Crystal; Symmetry; System; Functional; Calculated lowest direct bandgap [eV]; measured
anatase-type stannic oxide; -; -4.5% biaxial strain in the (100) plane; r2SCAN; 3.247; SnO2 (P42/mnm): band gap 3.5 eV (n-type electrode)
HfSeO; -; sheet; PBE; 1.786; -
orthorhombic Al2As2InSb; No. 44; on the lattice of GaAl2As2Sb; SCAN; 0.756; -
27R-SiC; R3m; -1% biaxial strain in the (0001) plane; PBEsol; 3.063; unstrained SiC (cubic, F-43m): smallest direct gap 6.0 eV (300 K)
cubic In3NaP4Sr; No. 215; -; HSE06@PBE; 0.949; -
CuAu-ordered AlGaN2; -; +2% biaxial strain in the (001) plane, other dimensions held; HSE06@PBE; 3.850; -
tetragonal CdCu2S4Ti; No. 121; -2.25% biaxial strain in the (110) plane, other dimensions held; HSEsol; 1.892; -
orthorhombic LAO; No. 74; -; PBE0@PBE; 6.372; LaAlO3 (perovskite, R-3c): band gap 5.6 eV
rhombohedral GaInO6Sc2; No. 146; +2% biaxial strain in the (11-20) plane; HSE06+D3(BJ)-ATM; 5.385; -
MgZnH2F2; Cmmm; -; PBE+D2; 1.072; -
orthorhombic ClCsF2Tl; No. 44; -; PBE; 2.798; -
monoclinic Cd2Mg3S3Se3Zn; No. 8; +1.5% uniaxial strain along [010]; GLLB-SC; 3.133; -
tetragonal O6PbSnTi2; No. 123; -; r2SCAN; 1.587; -
tetragonal C5PbSi4; No. 82; -; PBE; 2.429; -
trigonal SiSn; No. 156; -; HSE06; 0.801; -
rhombohedral GeSi9; No. 160; +2% uniaxial strain along [1-100], other dimensions held; GFN1-xTB (tight binding); 1.069; -
wurtzite BP; P63mc; -0.5% biaxial strain in the (0001) plane; LDA; 2.815; BP (F-43m): smallest direct gap 4.25 eV (film, photo- and electroreflectance)
alpha-quartz germania; -; -; PBE+D3; 3.252; band gap 6.6 eV (hexagonal, quartz type)
zinc-blende GeC; F-43m; +3.6% uniaxial strain along [111]; HSE06+D3(BJ)-ATM; 3.708; -
monoclinic PtS4Sn; No. 10; -1% biaxial strain in the (100) plane; PBE0@PBE; 2.474; -
BiGe2Sb3Te8; -; isolated sheet, +0.75% biaxial strain in its plane; PBE0@PBE; 1.369; -
rhombohedral Al2AsP; No. 160; +1.5% biaxial strain in the (0001) plane; HSE06@PBE; 2.656; -
tetragonal Al2O6ScY; No. 121; -; r2SCAN; 3.475; -
cubic As3Ga4Sb; No. 215; -; PBE0; 1.306; GaAs0.75Sb0.25 (alloy, F-43m): band gap 1.08 eV (film, 300 K, photoemission)
monoclinic HZO; No. 7; -2.4% biaxial strain in the (001) plane; r2SCAN; 4.692; -
trigonal S3SeSn2; No. 156; -; optB88-vdW; 0.786; -
monoclinic GeN8Si2Sn3; No. 6; +2.4% biaxial strain in the (001) plane; HSE06@PBE; 2.423; -
monoclinic Al2N6Sc3Y; No. 5; -; PBEsol; 1.304; -
cubic calcium titanium oxide; No. 221; started as Cmmm; PBEsol; 2.254; CaTiO3 (orthorhombic perovskite, Pnma): smallest direct gap 3.5 eV (Gamma-Gamma, approximate)
Ba2ZrTiO6; Amm2; -; HSE06; 4.687; -
orthorhombic GeSi2; No. 74; -; PBE; 0.944; -
orthorhombic tantala; No. 25; -2% biaxial strain in the (001) plane; PBE0@PBE; 5.170; unstrained Ta2O5 (Amm2): band gap 4.0 eV (powder, diffuse reflectance)